Computed values

* LaPTe(0 1 0) surface [Pnma], film thickness 8.0 Å: r2SCAN ionization potential 4.6 eV
* sinoite (disilicon dinitride oxide), indium replacing silicon (InSi), site fraction 1/16: TPSS (remark: doubtful: it includes the strain energy of another functional's geometry) ΔE_sub 6.3 eV
* CoPdO2 delafossite, calcium replacing palladium (CaPd), site fraction 1/7: vdW-DF3-opt1 (remark: doubtful: it includes the strain energy of another functional's geometry) ΔE_sub -2.8 eV
* Bi2In8Au(0 0 1) surface [C2/m], film thickness 14.5 Å: HSE06 theoretical VBM–CBM gap 0.0 eV
* VAgBaTe3(1 0 0) surface [P2_1/m], film thickness 7.8 Å: WC density of electronic states g(E) within roughly 0.2 eV on either side of the Fermi level 0.641 states/eV per atom, spin polarisation near the Fermi level 97.15 %, largest single-site spin moment (m_max) 2.021 Bohr magnetons
* stannite-type copper cobalt germanium sulfide, boron replacing germanium (BGe), site fraction 1/4: r2SCAN+rVV10 (remark: not the ground state; doubtful: the moment doesn't fit the electron count, so bands are partly filled on this k-mesh) M_tot per cell 12.03 Bohr magnetons, largest single-site spin moment (m_max) 2.337 Bohr magnetons
* AlInPt4Y2, (10-10)-oriented film, ~8 Å thick, outermost Pt replaced by Co: PBEsol average nearest-neighbor distance ⟨dNN⟩ 2.459 Å, distance between the outermost atomic planes 5.771 Å, distance from a substituent to the closest unsubstituted atom of the slab 2.425 Å
* SrMg2Rh2 [P4/mbm]: PBEsol density of electronic states g(E) within roughly 0.4 eV on either side of the Fermi level 0.508 states/eV per atom
* VTiC2(11-20) surface [P6_3/mmc], film thickness 7.4 Å: WC (remark: doubtful: it includes the strain energy of another functional's geometry) surface energy γ 3.5 J/m^2
* SnRuCa(1 0 0) surface [P4/nmm], film thickness 6.8 Å: BLYP theoretical VBM–CBM gap 0.0 eV
* fcc cobalt(1 1 1) surface, film thickness 10.0 Å: TM density of electronic states g(E) within roughly 0.2 eV on either side of the Fermi level 0.977 states/eV per atom, spin polarisation near the Fermi level -70.62 %, largest single-site spin moment (m_max) 1.788 Bohr magnetons
* FeV2S4 [C2/m]: PBEsol+SOC (remark: doubtful: it includes the strain energy of another functional's geometry) alloy formation enthalpy from the C2/m parent compounds V3S4 and Fe3S4 24.50 meV atom⁻¹
* Y2H2BrI3 [P3m1], neutral yttrium monovacancy (VY) (site 1 of 2), 32 atoms/cell: HSE06+D3(BJ) (remark: doubtful: the k-mesh, or the interpolation on it, may be too coarse) theoretical largest energy gap near the Fermi level 3.156 eV, M_tot per cell 1 Bohr magnetons, largest single-site spin moment (m_max) 0.109 Bohr magnetons
* PdMnP(1 0 0) surface [P4/nmm], film thickness 3.6 Å: HSE12s theoretical VBM–CBM gap 0.0 eV
* Ni3Pt2 [I4/mmm]: r2SCAN cell length a 2.688 Å, unit-cell edge length c 17.45 Å
* IrWNbO9 [P3], chlorine replacing oxygen (ClO) (next to 1 Ir and 1 W), site fraction 1/27: HSEsol (remark: doubtful: the cell isn't fully relaxed) density of electronic states g(E) within roughly 0.4 eV on either side of the Fermi level 0.143 states/eV per atom
* CaSr2O3 [Fddd]: r2SCAN E_f -3.1 eV per atom
* Ni2Cu3La [P6/mmm]: vdW-DF-C09 theoretical VBM–CBM gap 0.0 eV [measured: band gap 0 eV (Haucke compound, a metal, no gap)]
* AgCaGe2(0 1 0) surface [Pnma], film thickness 10.8 Å: HSE06 WF 3.7 eV
* aluminum selenide [Cmc2_1]: LDA volume per atom 22 Å^3/atom [measured: Al2Se3 (Cc): volume 24.63 Å³/atom (diffraction)]
* NbCu3Se3Te [R3m], neutral selenium monovacancy (VSe), 32 atoms/cell: PBEsol theoretical largest energy gap near the Fermi level 0.985 eV, theoretical E_gap (HOMO-LUMO) 0.985 eV
* AgMgSr6(1 0 0) surface [I4/mmm], film thickness 11.4 Å: MACE-MPA-0 (machine-learned potential) surface energy γ 0.3 J/m^2
* RhV2C(11-20) surface [R3m], film thickness 8.5 Å: r2SCAN WF 4.1 eV
* MnAgLi2Cl6 [P1], neutral manganese-on-lithium antisite (MnLi) (site 2 of 2), 30 atoms/cell: PBEsol+DMFT largest persistent d-electron local moment in the paramagnet 4.860 Bohr magnetons, maximum equal-time d-shell moment 4.873 Bohr magnetons
* Ga2SSeTe(0 1 0) surface [Cc], film thickness 6.9 Å: LDA EA 4.4 eV
* Sc6RuCo [I4/mmm], neutral Sc vacancy (4-fold site), 32-atom cell, from the pure elements: MACE-MPA-0 (machine-learned potential) formation enthalpy 2.5 eV
* InGa3Se4 [Cm], sheet, 1 layer: r2SCAN+D3(BJ) average electron effective mass 0.18 m_0
* RhNb4Ti4(1 1 0) surface [I4/mmm], film thickness 13.6 Å: r2SCAN density of electronic states g(E) within roughly 0.2 eV on either side of the Fermi level 1.280 states/eV per atom
* Ga3InAs3Sb [Pm]: HSE06 theoretical E_gap (HOMO-LUMO) 0.072 eV
* BiCaBaBr(10-11) surface [R-3m], film thickness 13.5 Å: PBEsol surface energy γ 0.5 J/m^2
* PtIr5Sc6(0 1 0) surface [Cmmm], film thickness 19.9 Å: HISS density of electronic states g(E) within roughly 0.2 eV on either side of the Fermi level 0.429 states/eV per atom
* HfSn3S5Se3 [Pm]: HSE06+D3 volume per atom 25 Å^3/atom